{"formula": "Zr2CSn MAX phase", "sg": "P63/mmc", "case": "(11-20) surface, 6.7 Å film", "xc": "DFT (PBEsol)", "work function [eV]": 3.3}
{"formula": "HfTiSe₄", "sg": "P3̄m1", "case": "Sb_Ti, 1 in 4", "xc": "DFT (r2SCAN)", "remark": "doubtful: it includes the strain energy of another functional's geometry", "substitution energy [eV]": 3.2}
{"formula": "YBi2SbS6", "sg": "Cm", "case": "sheet, 2 layers", "xc": "r2SCAN+rVV10", "remark": "doubtful", "electron affinity [eV]": 4.8}
{"formula": "K₂PdH₄", "sg": "I4/mmm", "case": "neutral v_K, 35-atom cell, from the pure elements", "xc": "DFT (PBEsol)", "formation energy [eV]": 1.2}
{"formula": "TiTaSi₂(112̄0)", "sg": "P6̄m2", "case": "5.8 Å film", "xc": "MS2", "density of states within about 0.2 eV of the Fermi level [states/eV per atom]": 0.725}
{"formula": "Si₄Ge₃C", "sg": "P4̄3m", "xc": "WC", "density of states within about 0.4 eV of the Fermi level [states/eV per atom]": 0.106}
{"formula": "Al₃NO₃", "sg": "R3̄m", "case": "neutral v_Al (next to 1 N and 3 O), 28-atom cell", "xc": "DFT (PBEsol)", "calculated widest gap near the Fermi level [eV]": 3.047, "calculated gap between filled and empty levels [eV]": 0.000}
{"formula": "TaReS₂Te₂", "sg": "Imm2", "xc": "MACE-MPA-0 (machine-learned potential)", "lowest optical phonon at the zone centre (negative if imaginary) [cm⁻¹]": 61.93}
{"formula": "RhPtO₄", "sg": "P3m1", "case": "P_O (site 2 of 4), 1 in 16", "xc": "DFT (r2SCAN)", "remark": "doubtful: it includes the strain energy of another functional's geometry", "substitution energy [eV]": 1.9}
{"formula": "K", "sg": "Im-3m", "case": "(111) surface, 21.2 Å film", "xc": "DFT (PBEsol)", "work function [eV]": 2.2, "observed": "K (bcc, Im-3m): work function 2.24 eV"}
{"formula": "CoNiPd2Si8", "sg": "Pmmm", "xc": "DFT (LDA)", "remark": "doubtful: it includes the strain energy of another functional's geometry", "formation energy [eV per atom]": -0.4}
{"formula": "YCBr", "sg": "C2/m", "xc": "r2SCAN+rVV10", "density of states within about 0.2 eV of the Fermi level [states/eV per atom]": 0.252}
{"formula": "Zn₃Si₂GeN₆", "sg": "P31m", "xc": "PET-MAD-S 1.6+D3(BJ) (machine-learned potential)", "bulk modulus [GPa]": 181}
{"formula": "Cd₃Mg₂ZnTe₆", "sg": "P31m", "xc": "DFT (LDA)", "hole mass (harmonic mean over directions) [m_e]": 0.248}
{"formula": "ZrSiC₂(101̄0)", "sg": "P6₃mc", "case": "11.4 Å film", "xc": "PET-MAD-S 1.6 (machine-learned potential)", "surface energy [J/m²]": 1.1}
{"formula": "Li₂KAgF₄", "sg": "I4̄", "xc": "PBE0@PBE", "calculated band gap [eV]": 5.4}
{"formula": "β-H₂CdO₂", "case": "isolated sheet, 3 layers", "xc": "r2SCAN+D3(BJ)", "cleavage energy [J/m²]": 0.6}
{"formula": "B₂SbP", "sg": "P4̄m2", "xc": "DFT (LDA)", "highest zone-centre vibration of the computed cell [cm⁻¹]": 733.6}
{"formula": "HfPt₃Se₈", "sg": "P2/m", "xc": "PBE+D3(BJ)", "volume [Å³ per atom]": 21}
{"formula": "B2 CsCl", "case": "neutral v_Cs, 32-atom cell", "xc": "DFT (PBEsol)", "mean outward shift of the defect site's first shell of neighbours [Å]": 0.120, "largest shift of a host atom [Å]": 0.225}
{"formula": "MgZnO2", "sg": "R-3m", "case": "(11-20) surface, 7.5 Å film", "xc": "DFT (PBE)", "electron affinity [eV]": 3.3}
{"formula": "GaAl₅N₆", "sg": "P3m1", "case": "neutral v_N (site 1 of 6), 48-atom cell", "xc": "DFT (PBEsol)", "mean outward shift of the defect site's first shell of neighbours [Å]": -0.012, "largest shift of a host atom [Å]": 0.045}
{"formula": "LiAgCl₂", "sg": "Pmmn", "xc": "DFT (PBEsol)", "bulk modulus [GPa]": 43}
{"formula": "Ge₃SnSi₂N₈", "sg": "Pm", "xc": "DFT (PBEsol)", "static dielectric constant": 11}
{"formula": "NaScAg₂AsP", "sg": "P321", "xc": "PET-MAD-S 1.6 (machine-learned potential)", "formation energy [eV per atom]": -0.6}
{"formula": "Mo₄S₃Te₅", "case": "isolated sheet", "xc": "DFT (PBE)", "remark": "doubtful", "work function [eV]": 5.0}
{"formula": "RhF3", "sg": "R-3c", "case": "(11-20) surface, 12.2 Å film", "xc": "DFT (PBEsol)", "ionization energy [eV]": 6.9}
{"formula": "RbKNiF₆", "sg": "F4̄3m", "xc": "DFT (LDA)", "calculated band gap [eV]": 1.7}
{"formula": "HfPdSi", "sg": "Pnma", "case": "neutral v_Pd, 24-atom cell", "xc": "DFT (PBE)", "mean outward shift of the defect site's first shell of neighbours [Å]": -0.035, "largest shift of a host atom [Å]": 0.099}
{"formula": "BaTi₂As₂O", "sg": "P4/mmm", "case": "La_Ba, 1 in 4", "xc": "DFT (PBEsol)", "density of states within about 0.4 eV of the Fermi level [states/eV per atom]": 0.635}
{"formula": "AgCuO₂", "sg": "C2/m", "xc": "DFT (PBE)", "volume [Å³ per atom]": 13, "observed": "AgCuO2 (R-3m): volume 12.39 Å³/atom (diffraction)"}
{"formula": "La₂SO₆", "sg": "C2/c", "xc": "DFT (PBE)", "lattice constant a [Å]": 14.47, "lattice constant b [Å]": 4.316, "lattice constant c [Å]": 8.447, "density [g/cm³]": 5.349, "mean distance to the nearest neighbour [Å]": 1.891, "β of the conventional cell [°]": 107.1, "observed": "a = 14.349, b = 4.285, c = 8.386 Å (powder, neutron and X-ray diffraction, on the paper's own axes), density 5.56 g/cm³ (directly measured density, not X-ray)"}